Q: What does PBE give for Zr2TiC (#194)?
A: The DOS near EF (about ±0.2 eV) is 0.620 states/eV per atom.

Task: estimate the rSCAN result for a nanosheet of MnPS3 (remark: not the ground state).
Answer: E_vac − E_CBM 5.1 eV

Q: What does PBE give for CdHg5S6 (#6) (-2.25% (001) biaxial strain)?
A: The unit-cell parameter a is 7.157 Å, the b is 4.137 Å, the lattice parameter c is 10.56 Å, the density ρ is 6.946 g/cm³, the average nearest-neighbor distance is 2.560 Å and the min. Hg–1NN distance is 2.563 Å.

Experiment gives AlN (F-43m) a smallest direct gap of 5.93 eV (film, spectroscopic ellipsometry).
Task: estimate the HSEsol result for AlN (Fm-3m).
Answer: computed smallest direct gap 7.093 eV

Experiment gives EuCo2Al9 (P6/mmm) at ambient pressure a = 7.865, c = 3.898 Å (293 K, diffraction).
Q: What does PBE give for EuCo2Al9 (P6/mmm) (at 15 GPa)?
A: The unit-cell parameter a is 7.571 Å, the lattice parameter c is 3.677 Å, the density ρ is 4.664 g/cm³, the average nearest-neighbor distance is 2.416 Å, the min. Co–1NN distance is 2.186 Å and the longest Co bond length in the first coordination shell is 2.462 Å.

Task: estimate the PBE result for Co2AgCu2 (#166) (-1.2% (0001) biaxial strain).
Answer: unit-cell parameter a 2.600 Å, lattice parameter c 32.34 Å, density ρ 9.282 g/cm³, average nearest-neighbor distance 2.513 Å, min. Cu–1NN distance 2.565 Å and longest Cu bond length in the first coordination shell 2.800 Å

Q: What does PBE give for PdNi3Ti2Si2 (#25)?
A: The DOS near EF (about ±0.2 eV) is 0.559 states/eV per atom.

Q: What does PET-OMat-S (machine-learned potential) give for CrHf4NbN6 (P-3m1) (remark: without LO-TO splitting)?
A: The highest-frequency Γ mode without LO–TO splitting is 544 cm-1.

Task: estimate the LAK result for Nb (Im-3m).
Answer: DOS near EF (about ±0.2 eV) 1.524 states/eV per atom and avg. Fermi velocity vF 5.469 10⁵ m/s

Task: estimate the r²SCAN result for ordered Ta0.5Nb0.5Ru3 (#123).
Answer: volume per atom 15 Å3/atom

Q: What does SevenNet-0 (machine-learned potential) give for Cu2CdSnO4 (#107)?
A: The volume per atom is 13 Å3/atom.

When unstrained Na2MoO4 (Fd-3m) is measured, the volume is 13.50 Å³/atom (298 K, diffraction).
Task: estimate the PBE result for α-Na2MoO4 (-0.75% (111) biaxial strain).
Answer: volume per atom 14 Å3/atom

Task: estimate the PBEsol+D3 result for CaZn2 (#74).
Answer: DOS near EF (about ±0.2 eV) 0.522 states/eV per atom

Task: estimate the PBE result for Cu3Sn (#221).
Answer: DOS near EF (about ±0.2 eV) 0.276 states/eV per atom and avg. Fermi velocity vF 10.97 10⁵ m/s

Task: estimate the PBE result for pyrochlore Cd2Sb2O7 (-3% (001) biaxial strain).
Answer: computed Eg 0.5 eV

Q: What does vdW-DF2 give for GaAl2BP4 (P3m1)?
A: The computed Eg is 1.0 eV.

Q: What does PBE give for Cu2GaAlTe4 (I-4)?
A: The volume per atom is 29 Å3/atom.

Q: What does CHGNet 0.3.0 (machine-learned potential) give for WNbO4 (#113) (remark: doubtful: it relaxed to a cell whose proportions differ from the given one's by over 8%)?
A: The volume per atom is 13 Å3/atom.

As measured, Si0.5Ge0.5 (alloy, amorphous) has an optical gap of 1.45 eV (film, hydrogenated a-Si,Ge:H, about 50 at.% Ge, glow discharge, Tauc plot).
Q: What does WC give for SiGe (Pmma) (-1% biaxial strain in the (100) plane)?
A: The computed Eg is 0.3 eV.

Task: estimate the PBE result for Ta3Se4 (C2/m).
Answer: formation energy per atom -0.6 eV per atom

Q: What does PBE give for half-Heusler IrMnSb (ε_[001] = +2.4%, uniaxial)?
A: The DOS near EF (about ±0.2 eV) is 0.435 states/eV per atom, the avg. Fermi velocity vF is 4.254 10⁵ m/s, the spin polarization ratio near the Fermi energy is 66.36 % and the maximum site-projected spin moment is 3.157 Bohr magnetons.

Q: What does AM05 give for D03 Fe3Ga?
A: The total magnetic moment per atom is 1.5 Bohr magnetons per atom.

Task: estimate the PBEsol result for Co3Cu (#139) (+1.6% (110) biaxial strain).
Answer: unit-cell parameter a 3.512 Å, lattice parameter c 7.103 Å, density ρ 9.117 g/cm³, average nearest-neighbor distance 2.448 Å, min. Co–1NN distance 2.448 Å and longest Co bond length in the first coordination shell 2.518 Å

Task: estimate the PBEsol result for MoFeAl6 (#12) (+1.2% (100) biaxial strain).
Answer: computed Eg 0.0 eV